DFT results

| compound | symmetry | method | B_0 [GPa] | experiment |
|---|---|---|---|---|
| Au2Cu2O3 | I41/amd | MACE-MPA-0 (machine-learned potential) | 94 | - |
| monoclinic SrSbO3 | C2/m | DFT-LDA | 139 | - |
| Cd3Be2Se5 | Imm2 | SevenNet-0+D3(BJ) (machine-learned potential) | 53 | - |
| monoclinic Cd3PCl3 | Pm | r2SCAN meta-GGA | 14 | - |
| orthorhombic NaK3ZrSe2S2 | Cmm2 | PET-MAD-S 1.6+D3(BJ) (machine-learned potential) | 9 | - |
| monoclinic InSe | C2/m | rVV10 | 29 | bulk modulus 44 GPa (equation-of-state fit) |
| trigonal In6P3AsSb2 | P3m1 | PET-OMat-S (machine-learned potential) | 46 | - |
| orthorhombic PtZn7Cd | Fmm2 | r2SCAN meta-GGA | 105 | - |